Simulation summary

Q: What does BEEF-vdW give for HgAu2ZnGa in P3m1?
A: The E_form is 0.0 eV per atom.

Task: estimate the r²SCAN result for NaLaTe2 in R-3m.
Answer: average volume per atom 35 Å3/atom

Task: estimate the r²SCAN result for Li2SnO3 (lithium stannate) in Cmc21.
Answer: directionally averaged lattice thermal conductivity κL at room temperature 6.304 W m⁻¹ K⁻¹ and direction-averaged lattice contribution to the thermal conductivity at room temperature with every element isotopically pure 6.416 W m⁻¹ K⁻¹

Q: What does r²SCAN give for TaNiSi in F-43m (remark: doubtful)?
A: The room-temperature resistivity is 72 micro-ohm cm.

Q: What does DD-PBE0 give for Y4GaN5 in Immm?
A: The calculated minimum vertical band gap is 1.683 eV.

Task: estimate the MS0 result for MnPtSe4 in P-1.
Answer: largest atomic spin magnetic moment 3.226 μB

Task: estimate the HSE06 result for Ta6CN5 in P-31m.
Answer: average volume per atom 11 Å3/atom

Task: estimate the r²SCAN+SOC result for RhCu2Al4 in Cmmm.
Answer: E_form -0.5 eV per atom

Experiment gives unstrained V3Pt (Pm-3n) a volume of 13.89 Å³/atom (diffraction).
Task: estimate the r²SCAN result for A15 V3Pt in Pm-3n (+0.8% isotropic strain within the (001) plane).
Answer: average volume per atom 14 Å3/atom

Task: estimate the r²SCAN result for W2Ti3C5 in P-6m2.
Answer: E_form -0.3 eV per atom

Task: estimate the r²SCAN+D3(BJ)-ATM result for Ba2MgIn3 in Cm (pressure: 2 GPa).
Answer: average volume per atom 31 Å3/atom

Q: What does PBEsol give for In3Al3P2Sb4 in P3m1?
A: The E_form is -0.1 eV per atom.

Experimentally, CaZnOS (P63mc) has an optical gap of 4.5 eV (the peak of the host exciton's band, not its onset, at 10 K, by luminescence excitation spectroscopy, on a powder).
Task: estimate the LDA result for CaZnOS (calcium zinc oxysulfide) in P63mc (under uniaxial strain of +1.5% in the [11-20] direction, other dimensions fixed).
Answer: calculated minimum vertical band gap 2.937 eV

Task: estimate the WC result for VW3 in P4/mmm.
Answer: mean density of states in a window of roughly ±0.2 eV centred on EF 0.396 states/eV per atom and average vF 7.146 10⁵ m/s

Task: estimate the LDA result for Mg3Nb2 in R-3m.
Answer: average volume per atom 19 Å3/atom

Q: What does TASK give for SrAs2Sc2O7 in R32?
A: The harmonic mean of the directional hole effective masses is 2.199 m0.

Task: estimate the HSE06 result for CuAuSn in I4/mmm (+1.5% biaxial strain in the (001) plane) (remark: without LO-TO splitting).
Answer: highest optical phonon frequency at Γ 170 cm^-1

Task: estimate the HSE06 result for CsKRb2Mg4P4 in I4mm (+2% isotropic strain within the (100) plane).
Answer: calculated VBM–CBM gap 2.1 eV

Task: estimate the optB86b-vdW result for In2Ga4AsP3BiSb in C2 (remark: doubtful: it includes the strain energy of another functional's geometry).
Answer: mixing energy relative to In2Ga4AsP3Sb2 and In2Ga4AsP3Bi2 in the C2 structure 2.381 meV atom⁻¹

Task: estimate the HSE06 result for Hf2ZrPbO8 in I-4 (remark: doubtful: it includes the strain energy of another functional's geometry).
Answer: mixing energy relative to Zr3PbO8 and Hf3PbO8 in the I-42m structure -0.730 meV atom⁻¹

Q: What does PET-MAD-S 1.6 (machine-learned potential) give for Zr3HfCN3 in Amm2 (remark: without LO-TO splitting)?
A: The highest optical phonon frequency at Γ is 582 cm^-1.

Q: What does PBEsol give for Cs2Li4AsSb in Pmm2 (remark: doubtful)?
A: The average ε∞ is 6.582 and the long-wavelength refractive index n∞ averaged over polarisation directions is 2.566.

Q: What does HSE06 give for In4Al2PSb5 in P3m1 (lattice parameters set to In4Al2PAs5 values)?
A: The calculated minimum vertical band gap is 0.295 eV.

Task: estimate the LDA result for YWN3 in Cmcm.
Answer: calculated VBM–CBM gap 1.0 eV